Simulation summary

HfFeRhIn (F-43m) by PBEsol → atomic volume 15.4 Å³/atom
trigonal ordered Hf0.5Ti2.5C2 (No. 156), at 16 GPa by r²SCAN → change in cell volume -8.667 %
orthorhombic Hf4Ag3PdCu4 (No. 42) by HSE06 → density of states within about 0.4 eV of the Fermi energy 0.337 states/eV per atom
In2GaAlN4 (Imm2), +2% biaxial strain in the (001) plane, other dimensions held by PBEsol → elastic strain energy 9.487 meV/atom, avg. in-plane stress (+ = tension) 5.705 GPa
monoclinic NiPtAu2Ag4 (No. 6), -1.5% biaxial strain in the (001) plane by r²SCAN → density of states within about 0.2 eV of the Fermi energy 0.440 states/eV per atom, elastic strain energy 5.982 meV/atom, avg. in-plane stress (+ = tension) -4.097 GPa
Y2Sc2InN5 (C2) by AM05 → theoretical band-gap energy 0.78 eV
hexagonal Li2NbVTe4 (No. 187) by PBEsol → atomic volume 21.4 Å³/atom
cubic ordered KTa0.75Nb0.25O3 (No. 229), +2% biaxial strain in the (111) plane by PBEsol → atomic volume 13.0 Å³/atom
YFeIn5 (P4/mmm) by r²SCAN → compression modulus 65 GPa
rhombohedral InSbSe2 (No. 166) by PET-OMat-S (machine-learned potential) → compression modulus 44 GPa
monoclinic Cr4Mo3 (No. 12), +0.75% biaxial strain in the (001) plane by PBEsol → density of states within about 0.2 eV of the Fermi energy 0.759 states/eV per atom, elastic strain energy 1.899 meV/atom, avg. in-plane stress (+ = tension) 3.496 GPa
hexagonal LaCuS2 (No. 194) by DD-RSH-CAM → theoretical band-gap energy 3.95 eV
tetragonal Tl2ZnF4 (No. 139), -1% biaxial strain in the (001) plane by HSE06+BSE → 50th-percentile optical transition energy 6.533 eV
Zr3PtS8 (P-3m1) by TASK → harmonic average of the effective mass of holes over crystal directions 1.837 mₑ
rhombohedral As2SSe2 (No. 166), +2.4% uniaxial strain along [11-20], other dimensions held by HSE06+D3 → effective mass of electrons 0.15 mₑ
CuAu-ordered CuInS2 (No. 115) by PET-OMat-S (machine-learned potential) → minimum optical phonon frequency ω_min at the Γ point (imaginary modes negative) 63.89 1/cm
tetragonal CsTl2TaSe4 (No. 121) by GAM → effective mass of electrons 2.25 mₑ
hexagonal ordered Mg0.5Cd0.5Se (No. 187) by PBEsol → elastic stiffness c44 20.15 GPa, Poisson's ratio (Hill) 0.372, polycrystalline longitudinal sound velocity 3.960 km s⁻¹, transverse wave speed cT in a polycrystalline solid 1.786 km s⁻¹, Debye temperature from elastic constants 202.9 K
Ba8LaYO10 (P4) by r²SCAN → unit cell dimension a 8.551 angstrom, lattice constant c 5.454 angstrom, density ρ 6.190 g/cm3, mean nearest-neighbour distance 2.508 angstrom
Y3Cu2In3 (P-62m) by SevenNet-l3i5 (machine-learned potential) (remark: without LO-TO splitting) → ω_max(Γ) 144 1/cm
tetragonal Eu3ScPt4 (No. 123) by r²SCAN (remark: without LO-TO splitting) → ω_max(Γ) 225 1/cm
orthorhombic WCuAl (No. 74) by PBEsol (remark: without LO-TO splitting) → ω_max(Γ) 560 1/cm
orthorhombic AlMo5 (No. 65), +1.5% biaxial strain in the (010) plane by HSEsol → theoretical band-gap energy 0.00 eV
orthorhombic AuCu2GaS4 (No. 42) by PET-OMAD-S (machine-learned potential) → atomic volume 18.6 Å³/atom
trigonal MgZn5S3Te3 (No. 156), -0.75% uniaxial strain along [11-20] by PBEsol → harmonic average of the effective mass of holes over crystal directions 0.248 mₑ, elastic strain energy 0.343 meV/atom, uniaxial normal stress (compression negative) -0.524 GPa
hexagonal MoP (No. 187), -2% biaxial strain in the (11-20) plane by LDA → theoretical band-gap energy 0.00 eV [measured: unstrained MoP (P-6m2): band gap 0 eV (a metal, no gap)]
trigonal Ta2SnS4Se2 (No. 156), +1.2% biaxial strain in the (0001) plane by r2SCAN+D3(BJ) → density of states within about 0.2 eV of the Fermi energy 0.659 states/eV per atom, elastic strain energy 3.934 meV/atom, avg. in-plane stress (+ = tension) 2.532 GPa
trigonal ordered In0.75Ga0.25Te (No. 156) by HSE06 → theoretical band-gap energy 0.71 eV
trigonal BeCd5Te6 (No. 156), -1.2% biaxial strain in the (11-20) plane by TPSS → theoretical lowest direct band-gap energy E_dir 1.085 eV
orthorhombic Ba3Ti2O7 (No. 44) by r²SCAN → formation enthalpy -3.38 eV atom⁻¹
InTi2C (R-3m) by RPA@PBEsol (remark: doubtful: it includes the strain energy of another functional's geometry) → formation enthalpy -0.71 eV atom⁻¹
hexagonal TiCoSi (No. 189) by MS-B86bl → density of states within about 0.2 eV of the Fermi energy 0.650 states/eV per atom